Calculated properties

r²SCAN run on tetragonal Ti2Ag (space group I4/mmm) (remark: without LO-TO splitting) finished: highest-frequency Γ mode without LO–TO splitting = 295 cm^-1
PET-OMAD-S (machine-learned potential) run on tetragonal BaMoSe4 (space group I41/a) (remark: without LO-TO splitting) finished: highest-frequency Γ mode without LO–TO splitting = 358 cm^-1
SevenNet-l3i5+D3(BJ) (machine-learned potential) run on monoclinic Sn3Ge3N8 (space group Pm) finished: lowest optical phonon frequency at Γ (imaginary shown as negative) = 61.63 cm^-1
PBE run on cubic Ca2HfZrO6 (space group Fm-3m) finished: formation enthalpy = -3.1 eV atom⁻¹
PBEsol run on B1 gallium(III) nitride finished: cell volume per atom = 9 Å3/atom [observed: GaN (P63mc): volume 11.52 Å³/atom (diffraction)]
PBE run on orthorhombic Mg3ZnO4 (space group Pmmm) finished: lattice constant a = 3.024 Å, b = 4.268 Å, cell length c = 6.038 Å, crystal density = 4.311 g/cm3, average distance from each atom to its closest neighbor = 2.124 Å, d_min(Zn–first shell) = 2.134 Å
CHGNet 0.3.0 (machine-learned potential) run on rhombohedral K2Br3 (space group R-3c), at 6 GPa (remark: doubtful: it relaxed to a cell whose proportions differ from the given one's by over 8%) finished: cell volume per atom = 29 Å3/atom
SevenNet-0+D3(BJ) (machine-learned potential) run on SnZnO2 (space group P4mm), at 6 GPa finished: cell volume per atom = 13 Å3/atom
SevenNet-0 (machine-learned potential) run on TaNbN2 (space group P3m1) finished: lowest optical phonon frequency at Γ (imaginary shown as negative) = 66.20 cm^-1
PBE run on monoclinic PtNi3 (space group C2/m) finished: D(E) averaged from about 0.2 eV below to about 0.2 eV above EF = 1.646 states/eV per atom, near-EF spin polarization = -68.58 %, maximum local spin moment = 0.702 Bohr magnetons
HSEsol run on tetragonal Sc3InN4 (space group P4/mmm) finished: calculated E_gap = 1.3 eV
r²SCAN run on orthorhombic CoWP (space group Pnma), at 6 GPa finished: cell volume per atom = 12 Å3/atom